Computed values

| compound | space group | method | remark | net moment [μB/atom] | expt. |
|---|---|---|---|---|---|
| orthorhombic CaY2Te2Se | Immm | r2SCAN+rVV10 | - | 0.00 | - |
| tetragonal Lu2NbRu2Os | P4/mmm | DFT-r2SCAN | - | 0.00 | - |
| Li2Mo3Ir15 | Cmmm | DFT-PBEsol | - | 0.00 | - |
| hexagonal KHf3Bi5 | P63/mcm | r2SCAN+rVV10 | - | 0.00 | - |
| monoclinic RbAsH2 | C2 | r2SCAN+rVV10 | - | 0.00 | - |
| rock salt thallium(I) iodide | - | r2SCAN+rVV10 | - | 0.00 | - |
| orthorhombic Be2ThB2O7 | Pmn21 | DFT-r2SCAN | - | 0.00 | - |
| orthorhombic AgH2F3 | Immm | r2SCAN+D4 | - | 0.00 | - |
| cubic lithium tetrahydroborate | F-43m | r2SCAN+rVV10 | - | 0.00 | - |
| chalcopyrite cadmium tin phosphide | I-42d | HSE06+D3 | - | 0.00 | - |
| monoclinic LiNi2O4 | P2/m | DFT-r2SCAN | the magnetic order is undecided | 0.14 | - |
| monoclinic Ge2Te3I4 | C2/m | r2SCAN+D4 | - | 0.00 | - |
| tetragonal Li2MgIn2 | P4/mbm | DFT-r2SCAN | - | 0.00 | - |
| tetragonal indium(I) bromide | I41/amd | HSE06+D3 | - | 0.00 | - |
| tetragonal TiCoAl5 | P4/mmm | DFT-PBEsol | - | 0.00 | - |
| chalcopyrite copper aluminum telluride | - | DFT-HSE06 | - | 0.00 | - |
| orthorhombic PdGaAl | Pnma | DFT-r2SCAN | - | 0.00 | - |
| rhombohedral CaIn2Te4 | R-3m | r2SCAN+rVV10 | - | 0.00 | - |
| Na3SCl | P63mc | r2SCAN+rVV10 | - | 0.00 | - |
| orthorhombic PbBr2O4 | Fddd | DFT-r2SCAN | - | 0.00 | - |
| orthorhombic LaZrOS2 | Pnma | r2SCAN+rVV10 | the magnetic order is undecided | 0.13 | - |
| monoclinic Ga4AlSbP4 | Cm | DFT-HSE06 | - | 0.00 | - |
| YSeBr | Pmmn | r2SCAN+D4 | - | 0.00 | - |
| tetragonal TlBiTi2O6 | I4mm | DFT-r2SCAN | - | 0.00 | - |
| orthorhombic AlGeO(BO3) | Pnma | DFT-r2SCAN | - | 0.00 | - |
| trigonal K3Au4Zn5 | P-3m1 | r2SCAN+rVV10 | - | 0.00 | - |
| rhombohedral TlLuSe2 | R-3m | DFT-r2SCAN | - | 0.00 | - |
| cubic Li2LaAl | Fm-3m | DFT-r2SCAN | - | 0.00 | - |
| cubic K2PtBr6 | Fm-3m | DFT-r2SCAN | - | 0.00 | - |
| rhombohedral LiRaF3 | R-3m | r2SCAN+rVV10 | - | 0.00 | - |
| hexagonal KMgBr3 | P63/mmc | r2SCAN+rVV10 | - | 0.00 | - |
| LuCo4In | F-43m | DFT-r2SCAN | - | 1.07 | saturation moment per atom 0.5717 μB (single crystal, 5 K, SQUID magnetometry) |